In experiments on unstrained S2Ta (Fmm2), the volume is 35.06 Å³/atom (diffraction). 4Hb-S₂Ta (P6₃/mmc) (uniaxial [11̄00] strain of -1.5%) was studied in rev-vdW-DF2, where its atomic volume equals 19 Å³/atom. Within r2SCAN+D3(BJ), Bi2SbTe3 (P-3m1) (-4.5% uniaxial strain along [0001]) is found to have a uniaxial stress (+ tensile, − compressive) of -1.383 GPa. Within HSEsol, a 2D slab of S₂SeTeW₂ is found to have a calculated bandgap of 1.9 eV. Within PBEsol+U, ordered Sn₀.₅Ge₀.₅O₂ (Cm) is found to have an atomic volume of 13 Å³/atom. Within r2SCAN+rVV10, HfMoS₃Te (P3m1) is found to have an atomic volume of 22 Å³/atom. PbSn₅Te₆ (C2/m) was studied in HSE06, where its calculated minimum direct energy gap equals 0.415 eV. Within r2SCAN0, CCl₃F₃Si (C2/m) (under uniaxial strain of +2.4% in the [100] direction, other dimensions fixed) is found to have a calculated minimum direct energy gap of 9.075 eV. B₂Ba₂CoO₆ (R3̄m) (biaxial ε∥ = +1.2%, (0001) plane) was studied in optB88-vdW, where its magnetization M equals 0.3 μB per atom. Within WC, MnRh (Pm3̄m) is found to have a magnetization M of 2.0 μB per atom. In experiments on AgAlO2 (R-3m), the optical gap is 3.6 eV (powder, diffuse reflectance). delafossite AgAlO₂ (R3̄m) was studied in DSH, where its calculated bandgap equals 3.3 eV. Co3Ni8 (C2/m) was studied in EAM (force field) (remark: without LO-TO splitting), where its highest Γ-point phonon frequency equals 310 cm-1. langasite-type Fe₃NbO₁₄Si₂Sr₃ (parallel magnetic moments) was studied in OFR2, where its calculated bandgap equals 1.0 eV. Within PBEsol, BNi₄ (R3̄m) is found to have a calculated bandgap of 0.0 eV. Cu4Zr2Te5S (Cm) was studied in HSE06, where its atomic volume equals 25 Å³/atom. AgCd₂Cu₃Se₄Si₂Te₄ (C2) was studied in r2SCAN, where its atomic volume equals 26 Å³/atom. Within r2SCAN0, chalcopyrite As₂MgSi (biaxial ε∥ = -3%, (100) plane) is found to have an onset of the high-absorption region (α ≥ 10/μm) of 3.693 eV, a R at 589 nm of 24.12 %, an optical constant n at 589 nm of 2.930, a k at 589 nm of 0.000, an optical constant n at 193 nm of 2.527 and a k at 193 nm of 2.747. CuMgRuZn (Pmmm) was studied in optPBE-vdW, where its atomic volume equals 14 Å³/atom. When Ge2Ti (Fddd) is measured, a = 8.618, b = 5.037, c = 8.796 Å (powder XRD, on the paper's own axes). When unstrained Ge2Ti (TiSi2 type, Fddd) is measured, the density is 6.69 g/cm³ (X-ray). C54 Ge₂Ti (Fddd) (uniaxial [010] strain of -1.5%) was studied in r2SCAN, where its lattice constant a equals 5.044 Å, its b-axis length equals 8.493 Å, its cell parameter along the c axis equals 8.759 Å, its calculated density equals 6.838 g/cc, its ⟨dNN⟩ equals 2.621 Å and its d_min(Ge–first shell) equals 2.621 Å. AlCa₂LiSe₄ (I4̄) was studied in PET-MAD-S 1.6 (machine-learned potential), where its lowest ω_opt(Γ) (< 0 if imaginary) equals 65.02 cm-1. SSe₅Sn₂Ti (Cm) was studied in r2SCAN+D3(BJ), where its calculated bandgap equals 0.2 eV. Within r2SCAN, SrSiO3 (Pm-3m) (-1.5% biaxial strain in the (001) plane, other dimensions held) (remark: doubtful) is found to have a hole effective mass (harmonic mean over directions) of 0.899 m0. As₃Lu₃P₂SbSc₃ (Cm) was studied in r2SCAN, where its calculated bandgap equals 0.0 eV. In the lab, unstrained MnCo2Si (Fm-3m) shows a volume of 11.09 Å³/atom (diffraction). Within PET-OMat-S (machine-learned potential), Heusler MnCo2Si (Fm-3m) (+2.4% biaxial strain in the (001) plane) is found to have an atomic volume of 11 Å³/atom. Co₂W (Fd3̄m) ((001)-layered antiferromagnetic order) was studied in TM (remark: doubtful: the run may have ended in a false, metastable or unconverged electronic or spin state), where its magnetization M equals 0.2 μB per atom.